Calculated properties

crystal, symmetry, case, method, remark, result, experimental value
CdPtSn2O6, "Cmmm, No. 65", uniaxial strain ε = -0.75% along [001], r2SCAN+SOC, -, density of states within about 0.2 eV of the Fermi energy 0.066 states/eV per atom, -
VFeSb, "P6_3/mmc, No. 194", uniaxial strain ε = -1.5% along [1-100], DFT (PBEsol), -, V/N 14.1 Å^3/atom, -
ZnHg4Se5, I-4m2, -, DFT (PBEsol), -, VRH shear modulus G 16.14 GPa; E_VRH 44.01 GPa; C11 79.63 GPa; C12 33.06 GPa; C13 48.11 GPa; C33 66.75 GPa, -
Zr2WMo, P4mm, -, r2SCAN-L, -, density of states within about 0.2 eV of the Fermi energy 1.022 states/eV per atom, -
Ba4AgZn, "P4/mmm, No. 123", -, DFT (PBEsol), -, C33 24.73 GPa; C44 9.17 GPa; orientationally averaged unscreened plasma frequency 3.155 eV; intraband plasma energy for polarisation parallel to the basal plane 3.401 eV; free-carrier plasma energy in the c direction 2.596 eV; directionally averaged resistivity–mean free path product 18.88 10⁻¹⁶ Ω m², -
Al4PAsSb2, "Pmm2, No. 25", -, r2SCAN meta-GGA, -, lowest zone-centre optic mode frequency (negative when imaginary) 63.17 cm^-1; average lattice thermal conductivity at room temperature 30.67 W m⁻¹ K⁻¹; average κ_L at room temperature (isotopically pure) 31.14 W m⁻¹ K⁻¹, -
HfV3C2N2, "Pmmm, No. 47", -, HSE06 hybrid DFT, doubtful: it includes the strain energy of another functional's geometry, ΔH_f -0.87 eV/atom, -
chromium tetraboride, "Immm, No. 71", "ε_biax = +1.6% in the (001) plane, all other strains zero", r2SCAN meta-GGA, -, lowest zone-centre optic mode frequency (negative when imaginary) 344.1 cm^-1, -
Y4InGaN6, P2/m, -, PET-OMat-S (machine-learned potential), -, VRH shear modulus G 58.19 GPa; E_VRH 155.3 GPa; ν_H 0.334; aggregate compressional wave velocity V_P 6.068 km s⁻¹; polycrystalline shear wave velocity 3.029 km s⁻¹; Debye temperature from elastic wave velocities 423.7 K, -
Nb2VMn3, "P4/mmm, No. 123", (110)-plane biaxial strain: +1%, r2SCAN meta-GGA, -, V/N 13.5 Å^3/atom, -
Ba4AsI5, "C2/m, No. 12", lattice fixed to that of Pb4AsI5, HSE06 hybrid DFT, -, computed minimum vertical band gap 1.813 eV, -
indium monosulfide, "Pnnm, No. 58", (010)-plane biaxial strain: -1.5%, DD-r2SCANH, doubtful: the result may owe much to the strain of another method's geometry, computed energy band gap 2.25 eV, "unstrained InS (orthorhombic, Pnnm): band gap 2.11 eV (single crystal, 10 K, optical absorption)"
Cd2Zn5Te7, "R3m, No. 160", -, DFT (PBEsol), -, V/N 29.6 Å^3/atom, -
AlBN2, "P3m1, No. 156", at 5 GPa, r2SCAN meta-GGA, without LO-TO splitting, maximum zone-center phonon frequency (no LO-TO splitting) 1040 cm^-1, -
CsSrInI6, P312, -, TASK, -, computed energy band gap 2.83 eV, -
BaInGeH, "P3m1, No. 156", -, SevenNet-0 (machine-learned potential), -, VRH shear modulus G 11.62 GPa; E_VRH 30.69 GPa; C11 47.92 GPa; C12 23.33 GPa; C13 20.24 GPa; C33 36.53 GPa, -
ordered InAs0.8Sb0.2, "I-4m2, No. 119", -, DFT-LDA, -, computed energy band gap 0.00 eV, -
Pb4CGe3, "P-4m2, No. 115", "ε_biax = +3% in the (001) plane, all other strains zero", vdW-DF3-opt2, -, density of states within about 0.2 eV of the Fermi energy 0.285 states/eV per atom; elastic strain energy 14.98 meV atom⁻¹; mean in-plane normal stress in the tension-positive convention 2.640 GPa, -
Ni6GeSi2, "P-6, No. 174", -, r2SCAN meta-GGA, -, V/N 11.1 Å^3/atom, -
HfMo2Si6, "C222, No. 21", -, MS1, "doubtful: the average over energy may be far from the value at the Fermi level itself, and can even change the other way", density of states within about 0.2 eV of the Fermi energy 0.246 states/eV per atom, -
NaVOCl4, C2, -, BEEF-vdW, -, ΔH_f -1.63 eV/atom, -
GaInAl2O6, "P-3m1, No. 164", -, HSE06 hybrid DFT, -, computed energy band gap 4.51 eV, -
wurtzite-derived Zn2PN3, -, uniaxial strain ε = -2% along [100], DFT (PBEsol), -, V/N 10.3 Å^3/atom, -
beta-Ga2Se3, Cc, +4.5% biaxial strain in the (010) plane, DFT (PBEsol), doubtful, average high-frequency dielectric constant 8.301; direction-averaged n(0) 2.881, unstrained Ga2Se3 (F-43m): refractive index 2.7 (Wemple-DiDomenico fit to the index from reflectance below the gap); unstrained Ga2Se3 (phase not stated): electronic permittivity 8.9
GeAs4STe6, "P-3m1, No. 164", -, BEEF-vdW, -, m_e* 0.16 m₀, -
Ga5P2Sb3, R3m, -, rev-vdW-DF2, doubtful: it includes the strain energy of another functional's geometry, ΔH_f -0.16 eV/atom, -
LiYAuAl, F-43m, -, PET-OMat-S (machine-learned potential), -, VRH shear modulus G 38.58 GPa; E_VRH 100.1 GPa; C11 123.7 GPa; C12 61.65 GPa; C44 44.62 GPa; ν_H 0.297, -
GdScO2, "R-3m, No. 166", -, LDA+U, -, maximum local spin moment 6.863 μB, -
Sn4ZrS9Te, "P3m1, No. 156", -, rVV10, -, density of states within about 0.4 eV of the Fermi energy 0.210 states/eV per atom; VRH shear modulus G 17.58 GPa; E_VRH 44.86 GPa; C11 93.82 GPa; C12 24.30 GPa; C13 16.35 GPa, -
SnGe6C, "P3m1, No. 156", uniaxial strain ε = +0.75% along [0001], r2SCAN meta-GGA, -, V/N 21.6 Å^3/atom, -
AgCuHgPbTe4, I-4, -, DFT-LDA, -, density of states within about 0.2 eV of the Fermi energy 0.231 states/eV per atom, -
PtTe, "R-3m, No. 166", uniaxial strain ε = -1.2% along [1-100], rev-vdW-DF2, -, density of states within about 0.2 eV of the Fermi energy 0.514 states/eV per atom; average v_F 7.210 10⁵ m/s; elastic strain energy 0.791 meV atom⁻¹; uniaxial stress σ (positive in tension) -0.982 GPa, -